Simulation summary

Compound; Space group; System; Functional; Remark; Result; expt.
3R beta-CuCNS; R3m; Ge substituting for C, 1 in 13; M06-2X; doubtful; calculated widest DOS gap near the Fermi level E_F 4.082 eV; undoped CuCNS (beta, hexagonal (rhombohedral), R3m): band gap 3.6 eV (powder, UV-visible absorption)
ordered W0.5Mo0.5Ge0.25Si1.75; Cm, monoclinic; neutral missing W atom (VW) (next to 2 Ge and 8 Si), 36 atoms per supercell, pure elements as reference; PET-OMAD-S (machine-learned potential); -; E_f 3.11 eV; -
Ga1 Ti1 Zn1; -; slab model of the (11-20) surface, ≈8 Å thick, Ga → Al substitution at the outermost Ga sites; vdW-DF2; -; N(E) within ~0.2 eV of E_F 0.754 states/eV per atom; -
Ca2PtPd3Si4; C222; Al substituting for Si (site 3 of 3), 1 in 12; SOGGA; doubtful: it includes the strain energy of another functional's geometry; substitution energy E_sub 0.40 eV; -
Al2 Ir2 Ni1 Zn1 Zr3; Amm2, orthorhombic; -; r²SCAN; -; N(E) within ~0.2 eV of E_F 0.564 states/eV per atom; -
CrB-type ScSi(100) slab; Cmcm, orthorhombic; 7.9 Å thick; r²SCAN; -; specific surface energy 1.96 J m-2; -
Ta2NbW3Al2; C2; -; rev-vdW-DF2; -; N(E) within ~0.4 eV of E_F 0.908 states/eV per atom; -
Al3 As5 In3 P1; Pm, monoclinic; Si replacing As (SiAs) (site 3 of 5), on 1 of 10 sublattice sites; DFT-LDA; doubtful; "total spin moment m_s of the cell 0.162 μB; maximum site-projected spin moment 0.056 μB"; -